Simulation summary

Task: estimate the DD-RSH-CAM result for Na substituting for Li in Li2SrSnSe4 (space group I-42m) (1 in 8).
Answer: calculated largest gap near EF 3.286 eV and calculated ε(lowest unoccupied) − ε(highest occupied) 3.286 eV

Q: What does DD-r²SCANH give for a neutral P vacancy in RbNaCuP (space group P21/m) (32-atom cell)?
A: The calculated largest gap near EF is 0.859 eV and the total magnetization of the cell is 1 Bohr magnetons.

Q: What does DFT (LDA) give for a neutral Ga-on-Mg antisite in MgGa2SnO6 (space group P-3m1) (40-atom cell) (remark: doubtful)?
A: The calculated largest gap near EF is 1.256 eV.

Q: What does DFT (LDA) give for a neutral S-on-Se antisite (site 4 of 4) in Ge6SSe4Te (space group P3m1) (36-atom cell)?
A: The calculated largest gap near EF is 0.299 eV and the calculated ε(lowest unoccupied) − ε(highest occupied) is 0.299 eV.

Q: What does DFT (LDA) give for Pb substituting for Ga (site 1 of 8) in Ga8TeSe4S3 (space group P3m1) (1 in 24) (remark: doubtful)?
A: The calculated largest gap near EF is 0.289 eV.

Task: estimate the WC result for Ga₆AlAs₇ (space group No. 146).
Answer: calculated largest gap near EF 0.632 eV and calculated ε(lowest unoccupied) − ε(highest occupied) 0.632 eV

Task: estimate the DFT-HSE06 result for In6GaN7 (space group Imm2).
Answer: calculated largest gap near EF 0.703 eV and calculated ε(lowest unoccupied) − ε(highest occupied) 0.703 eV

Q: What does LC-ωPBE give for Zr replacing Ba (6-fold site) in Ba₃V₂O₈ (space group No. 166) (Zr doping level: 8.33%) (remark: doubtful: the cell's symmetry or starting geometry may have kept it from a lower structure)?
A: The calculated largest gap near EF is 6.070 eV, the calculated ε(lowest unoccupied) − ε(highest occupied) is 6.070 eV and the maximum atom-resolved spin moment is 1.225 Bohr magnetons.
Experiment gives undoped Ba3V2O8 (R-3m) a band gap of 3.8 eV (powder, diffuse reflectance).

Q: What does MN15 give for a neutral Th monovacancy (next to 1 N and 3 O) in Th₂NAsO (space group No. 156) (cell size N_atoms = 30)?
A: The calculated largest gap near EF is 2.426 eV and the calculated ε(lowest unoccupied) − ε(highest occupied) is 2.426 eV.

Q: What does DFT-HSE06 give for a neutral Zn-on-Mg antisite (site 1 of 2) in Mg2CdZn5O8 (space group P3m1) (48-atom cell)?
A: The calculated largest gap near EF is 1.794 eV and the calculated ε(lowest unoccupied) − ε(highest occupied) is 1.794 eV.

Task: estimate the AM05 result for InGeI3 (space group Cmcm).
Answer: calculated largest gap near EF 1.550 eV and calculated ε(lowest unoccupied) − ε(highest occupied) 1.550 eV

Task: estimate the r²SCAN-L result for a neutral Ac monovacancy in AcOCl (space group No. 129) (cell size N_atoms = 24).
Answer: calculated largest gap near EF 3.933 eV and calculated ε(lowest unoccupied) − ε(highest occupied) 0.087 eV

Q: What does GW (G₀W₀@r²SCAN) give for ordered SrS₀.₂Se₀.₈ (space group No. 139)?
A: The calculated largest gap near EF is 3.609 eV and the calculated ε(lowest unoccupied) − ε(highest occupied) is 3.609 eV.

Task: estimate the DFT-HSE06 result for Si substituting for Ga (site 5 of 6) in In2Ga6P7As (space group R3m) (1 in 18) (remark: doubtful).
Answer: calculated largest gap near EF 1.197 eV

Task: estimate the DFT-HSE06 result for CsPbBr₃ (space group No. 167).
Answer: calculated largest gap near EF 2.580 eV and calculated ε(lowest unoccupied) − ε(highest occupied) 2.580 eV

Q: What does DFT-PBEsol give for Br replacing S (site 2 of 3) in wurtzite-stannite Cu₂CdGeS₄ (1 of 16 replaced) (remark: doubtful)?
A: The calculated largest gap near EF is 0.221 eV.
As measured, undoped Cu2CdGeS4 (orthorhombic wurtzite-like, Pmn21) has a band gap of 2.05 eV (quoted from earlier experiment).

Q: What does DD-r²SCANH give for KAgCdS₂ (space group No. 13)?
A: The calculated largest gap near EF is 3.719 eV and the calculated ε(lowest unoccupied) − ε(highest occupied) is 3.719 eV.
When KAgCdS2 (alloy, P-3m1) is measured, the band gap is 1.92 eV (diffuse reflectance).

Task: estimate the DFT-r2SCAN result for Ir replacing Zn (site 5 of 8) in ZnS (space group No. 156) (1 of 24 replaced).
Answer: calculated largest gap near EF 0.714 eV and calculated ε(lowest unoccupied) − ε(highest occupied) 0.714 eV
As measured, undoped ZnS (phase not stated) has a band gap of 3.6 eV (bulk).

Q: What does DFT (LDA) give for Sb replacing S (site 2 of 3) in Bi₃PS₃ (space group No. 11) (1 of 12 replaced) (remark: doubtful: the cells may differ in a second way, such as a distortion that only some of them made, so their differences needn't come from the stated change)?
A: The calculated largest gap near EF is 0.301 eV.

Task: estimate the DFT-HSE06 result for a neutral In monovacancy (site 5 of 7) in In₇P₅As₂ (space group No. 1) (cell size N_atoms = 28).
Answer: calculated largest gap near EF 0.815 eV and calculated ε(lowest unoccupied) − ε(highest occupied) 0.000 eV

Q: What does DFT-HSE06 give for Cd3Hg2SeTe4 (space group R3m)?
A: The calculated largest gap near EF is 0.468 eV and the calculated ε(lowest unoccupied) − ε(highest occupied) is 0.468 eV.

Task: estimate the rVV10 result for Ge substituting for P in PNF2 (space group Cmc21) (1 in 8).
Answer: calculated largest gap near EF 4.471 eV and calculated ε(lowest unoccupied) − ε(highest occupied) 0.068 eV

Task: estimate the DFT-HSE06 result for Mo replacing Cu in roquesite (CuInS₂) (Mo doping level: 12.5%).
Answer: calculated largest gap near EF 0.228 eV and calculated ε(lowest unoccupied) − ε(highest occupied) 0.000 eV
In the lab, undoped CuInS2 (tetragonal, I-42d) shows a band gap of 1.5 eV (direct).

Q: What does DFT-HSE06 give for O replacing N (site 2 of 4) in ordered Sc₀.₈₇₅Al₀.₁₂₅N (space group No. 166) (O doping level: 4.17%)?
A: The calculated largest gap near EF is 1.117 eV and the calculated ε(lowest unoccupied) − ε(highest occupied) is 0.000 eV.

Task: estimate the GW (G₀W₀@r²SCAN) result for SnGe₅Si₈ (space group No. 44).
Answer: calculated largest gap near EF 0.542 eV and calculated ε(lowest unoccupied) − ε(highest occupied) 0.542 eV

Q: What does DFT-HSE06 give for a neutral Lu self-interstitial in Lu₂O₂Se (space group No. 194) (cell size N_atoms = 30)?
A: The calculated largest gap near EF is 1.553 eV, the calculated ε(lowest unoccupied) − ε(highest occupied) is 0.000 eV, the total magnetization of the cell is 1 Bohr magnetons and the maximum atom-resolved spin moment is 0.025 Bohr magnetons.

Q: What does DFT-r2SCAN give for Cs replacing Ba (next to 4 Cl and 2 Si) in Ba₄SiCl₄ (space group No. 12) (1 of 12 replaced)?
A: The calculated largest gap near EF is 0.402 eV and the calculated ε(lowest unoccupied) − ε(highest occupied) is 0.000 eV.

Task: estimate the DFT-HSE06 result for CaV2O5 (space group P21/m).
Answer: calculated largest gap near EF 3.377 eV, calculated ε(lowest unoccupied) − ε(highest occupied) 3.377 eV and maximum atom-resolved spin moment 0.774 Bohr magnetons

Q: What does DD-RSH-CAM give for As replacing N in NH₄At (space group No. 215) (1 of 8 replaced)?
A: The calculated largest gap near EF is 4.482 eV and the calculated ε(lowest unoccupied) − ε(highest occupied) is 4.482 eV.

Task: estimate the DFT-PBEsol result for a neutral F vacancy (site 1 of 2) in KBaVF6 (space group P3m1) (27-atom cell).
Answer: calculated largest gap near EF 4.525 eV and calculated ε(lowest unoccupied) − ε(highest occupied) 0.000 eV

Q: What does DFT-HSE06 give for Pb substituting for In (6-fold site) in MgIn2O4 (space group Imma) (1 in 8)?
A: The calculated largest gap near EF is 1.953 eV and the calculated ε(lowest unoccupied) − ε(highest occupied) is 0.000 eV.

Task: estimate the DFT-HSE06 result for vanadium replacing Si in wurtzite-stannite Cu₂HgSiS₄ (1 of 4 replaced).
Answer: calculated largest gap near EF 1.343 eV, calculated ε(lowest unoccupied) − ε(highest occupied) 1.343 eV, total magnetization of the cell 1 Bohr magnetons and maximum atom-resolved spin moment 1.069 Bohr magnetons